1. monoclinic ZnV2O6 (C2), (100) plane strained biaxially by -0.75%: PBEsol (remark: without LO-TO splitting) highest phonon wavenumber at q = 0 (without LO–TO splitting) 978 1/cm [measured: unstrained ZnV2O6 (C2/m): highest zone-centre phonon 914 cm⁻¹ (powder, Raman)]
2. tetragonal V3Mo2Rh (P4/mmm): PET-OMAD-S (machine-learned potential) (remark: without LO-TO splitting) highest phonon wavenumber at q = 0 (without LO–TO splitting) 297 1/cm
3. C11b MoGe2, [001]–[100] shear strain: +1.5%: HSE06 (remark: without LO-TO splitting) highest phonon wavenumber at q = 0 (without LO–TO splitting) 279 1/cm
4. rhombohedral Li2MgHgF6 (R3), uniaxially strained by +2% along [0001]: PBEsol (remark: without LO-TO splitting) highest phonon wavenumber at q = 0 (without LO–TO splitting) 436 1/cm
5. orthorhombic Zn7S3Te4 (Imm2), [001]–[100] shear strain: +3%: PET-OMat-S (machine-learned potential) (remark: without LO-TO splitting) highest phonon wavenumber at q = 0 (without LO–TO splitting) 306 1/cm
6. KNaTl2I4 (P2/m): PBEsol (remark: without LO-TO splitting) highest phonon wavenumber at q = 0 (without LO–TO splitting) 126 1/cm
7. monoclinic CaZn3W4O16 (P2): PET-OMAD-S+D3(BJ) (machine-learned potential) (remark: without LO-TO splitting) highest phonon wavenumber at q = 0 (without LO–TO splitting) 891 1/cm
8. Ti2MoAl (P4/mmm): PBEsol (remark: without LO-TO splitting) highest phonon wavenumber at q = 0 (without LO–TO splitting) 316 1/cm